- BaCuZnAs2 in I-4m2: r2SCAN meta-GGA net magnetization 0.0 μB/atom
- Dy4N2Se3 in C2/m: r2SCAN meta-GGA −ΔE_rxn for O2 uptake 8.11 eV per molecule, relative mass taken up as O2 in the first step 2.1 %
- alpha-lithium aluminate in R-3m: PBEsol, Reuss's bound at 300 K Reuss lower bound on the bulk modulus at T = 300 K from GGA-PBEsol 132 GPa
- EuHfO3 (europium hafnium oxide) in Imma: r2SCAN+U, with Eu²⁺ and U = 5 eV lowest empty 4f level in r2SCAN+U 12.9 eV, r2SCAN+U energy of the highest occupied 4f state 2.2 eV
- Cs2MnBr2Cl4 in I4/mmm: r2SCAN+U volume 32 Å3/atom
- Ti7N3 (titanium nitride) in R-3m: r2SCAN meta-GGA net magnetization 0.0 μB/atom
- Sc-Mn-Al compound ScMnAl in Imma: r2SCAN meta-GGA largest local moment 3.50 μB, μ_0M_s 0.00 T, spin polarization ratio at the Fermi energy (absolute value) 0.0 %, magnetic energy difference ΔE = E_other − EFM (lowest-energy other order) -44 meV per magnetic atom
- Ta-W-Mo compound Ta4W4Mo in P-3m1: r2SCAN meta-GGA G 90 GPa, E 242 GPa
- CaCo2 in P63/mmc: r2SCAN meta-GGA density 5.54 g/cm3, decomposition energy (negative if stable) 188 meV per atom, atomisation energy per atom 3.66 eV atom⁻¹, N(EF) 0.73 per eV per atom
- Na3Rh8B8 (sodium rhodium boride) in C222, no spin: r2SCAN meta-GGA E_form -0.2 eV atom⁻¹
- GaMgO5P in C2/m: HSE06 hybrid DFT calculated electronic band gap 6.0 eV
- BYF (BaY2F8) in C2/m: r2SCAN+rVV10 density 5.11 g/cm3, decomposition energy (negative if stable) -2 meV per atom, atomisation energy per atom 6.12 eV atom⁻¹ [experimental value: density = 4.97 g/cm³ (monoclinic, single crystal)]
- Bi2HLiO6 in P1: r2SCAN+rVV10 E_form -1.1 eV atom⁻¹
- CaAl2Se4 (calcium aluminum selenide) in I422: HSEsol E_form -1.4 eV atom⁻¹
- Ca2Ir9B6 (calcium iridium boride) in P6/mmm: r2SCAN meta-GGA E_form -0.5 eV atom⁻¹
- Ba3Cd2O3S2 in R3m: HSE06 hybrid DFT calculated Eg^dir 3.17 eV
- Mn2ScSbO6 in R3: r2SCAN+U largest local moment 4.18 μB, μ_0M_s 0.00 T, magnetic energy difference ΔE = E_other − EFM (lowest-energy other order) -17 meV per magnetic atom [experimental value: ordered moment = 4.62 μB (for Mn, 4 K, neutron powder diffraction)]
- silver perrhenate scheelite: DFT (PBE) calculated Eg^dir 2.50 eV
- BaCuAs (barium copper arsenide) in P-6m2: r2SCAN meta-GGA ratio of the DOS at EF to the average DOS on the emptier side 0.15, electronic density of states (DOS) averaged over the emptier side 0.34 per eV per atom
- ordered Sr0.2Ca0.8Se in I4/mmm: HSE06 hybrid DFT calculated electronic band gap 2.9 eV
- CoO8RbS2 in P-1: r2SCAN+U calculated Eg^dir 1.45 eV
- iron metagermanate (FeGeO3) in P-1: r2SCAN meta-GGA net magnetization 0.0 μB/atom
- Br6F6GeS2 in Pa-3: r2SCAN+D4 E_form -1.2 eV atom⁻¹
- iron tetrafluoride (FeF4) in P-421m: a test of r2SCAN+U's magnetic order (no splitting calculated) average altermagnetic spin splitting (HSE06) 0.000 eV